Computed values

crystal	space group	theory	calculated bandgap energy [eV]	expt.
Cu2RuTe3	Cmc2_1	r²SCAN+rVV10	0.00	-
TiIn2C	C2	r2SCAN	0.00	-
silver antimonate (AgSbO3)	Pn-3	r²SCANh	1.72	AgSbO3 (ilmenite, R-3): band gap 2.5 eV (ceramic, 300 K, spectroscopic ellipsometry)
LiFeSe2	P1	HSE06	1.90	-
Cu3InO3	C2/c	r2SCAN	0.00	-
RhTaO4	I4_1md	HSE06	2.73	-
Ti4VMoC3N3	P6_3/mmc	r2SCAN	0.00	-
tetragonal LiYO2	I4_1/amd	DD-RSH-CAM with spin-orbit coupling	7.50	-